DFT results

## alpha-PbO2-type germanium dioxide (Pbcn, No. 60)
DFT (PBE) results
average volume per atom: 9.6 Å³ per atom
lab value: GeO2 (P42/mnm): volume = 9.20 Å³/atom (diffraction)

## Ti4AlN3 (P63/mmc), +1% biaxial strain in the (0001) plane
GFN1-xTB (tight binding) results
strain energy E_s: 2.374 meV per atom
average in-plane normal stress (+ tensile, − compressive): 3.505 GPa

## tin(II) bromide (SnBr2) (P-3m1, No. 164), at the lattice parameters of NiBr2
rev-vdW-DF2 results
avg. NN distance r_NN: 2.824 Å
mean bond length between the Sn site and its 6 nearest neighbours: 2.824 Å

## In1 S2 Se2 Ta1 (Pm, No. 6), ε_biax = +1% in the (100) plane, all other strains zero
PBE0 results
theoretical minimum vertical band gap: 1.598 eV

## Al2 F9 Ga1 (P4/mmm, No. 123)
PBE0@PBE results
theoretical E_gap: 8.25 eV

## MnTe (P63/mmc), +1.5% biaxial strain in the (11-20) plane
r2SCAN meta-GGA results
largest local spin magnetic moment μ_spin: 4.138 μ_B
lab value: MnTe (P63/mmc): ordered moment = 4.62 μB (for Mn, at 2 K, by neutron diffraction, on a single crystal)

## Ge1 Si1 Ta1 Zr1 (Pmmm, No. 47), P = 12 GPa
DFT (PBE) results
average volume per atom: 16.3 Å³ per atom

## Cs4HfSnI12 (R-3m)
MACE-MPA-0 (machine-learned potential) results
average volume per atom: 48.8 Å³ per atom